In experiments on Sr2NiMoO6 (I4/m), the ordered moment is 1.92 μB (for Ni, 2 K, neutron powder diffraction).
Q: What does DFT-PBE give for Sr2NiMoO6 [I4/m] (remark: not the ground state)?
A: The largest atomic spin magnetic moment is 1.563 μ_B.

Q: What does HSE06@PBE give for a (100)-oriented surface of O3 Sn1 Zn1 [C2/m, no. 12] (18.9 Å thin film)?
A: The ionization potential is 7.61 eV.

Q: What does DFT-PBEsol give for a sheet of Ga6TeSe2S3 (remark: doubtful)?
A: The ionization potential is 5.87 eV.

Q: What does WC+SOC give for a nanosheet of Cd2 Cl6 Mg1 [P$\bar{3}$1m, no. 162] (layer count 2)?
A: The computed smallest direct gap is 3.925 eV.

Q: What does PBE+D3(BJ) give for Mg1 O6 Sn5 [Pm, no. 6]?
A: The formation enthalpy is -1.52 eV/atom.

Task: estimate the PET-OMat-S (machine-learned potential) result for HgZnS2 [P3m1].
Answer: shear modulus (VRH average) 23.48 GPa, VRH Young's modulus 62.04 GPa, single-crystal elastic constant C11 84.34 GPa, single-crystal elastic constant C12 42.34 GPa, single-crystal elastic constant C13 39.31 GPa and single-crystal elastic constant C33 112.9 GPa

Q: What does DFT-HSE06 give for a (010)-oriented surface of Pb3 Se2 Te1 [C2/c, no. 15] (19.8 Å thin film)?
A: The ionization potential is 4.96 eV.

Experimentally, InAs (wurtzite, P63mc) has a band gap of 0.48 eV (nanostructure, 10 K, polarized photocurrent spectroscopy).
Task: estimate the DFT-HSE06 result for WZ InAs.
Answer: computed smallest direct gap 0.483 eV

Q: What does DFT-PBEsol give for Se4 Sn1 Zr1 [P2/m, no. 10]?
A: The DOS near E$_{F}$ (about ±0.2 eV) is 0.246 states/eV per atom.

Q: What does DFT-PBE give for a neutral Al vacancy (VAl) (site 2 of 2) in Al2 In1 N6 Sc3 [P3m1, no. 156] (periodic cell with 48 atoms) (remark: doubtful: the moment doesn't fit the electron count, so bands are partly filled on this k-mesh)?
A: The total spin magnetic moment of the cell is 2.312 μ_B and the largest atomic spin magnetic moment is 0.331 μ_B.

Q: What does rev-vdW-DF2 give for a sheet of skippenite (Bi2Se2Te) [R-3m] (2 layers)?
A: The ionization potential is 5.92 eV.

Q: What does PBE+U give for Ba1 O6 Sr1 Ti1 Zr1 [Pmmm, no. 47]?
A: The effective mass of electrons is 0.63 m_e.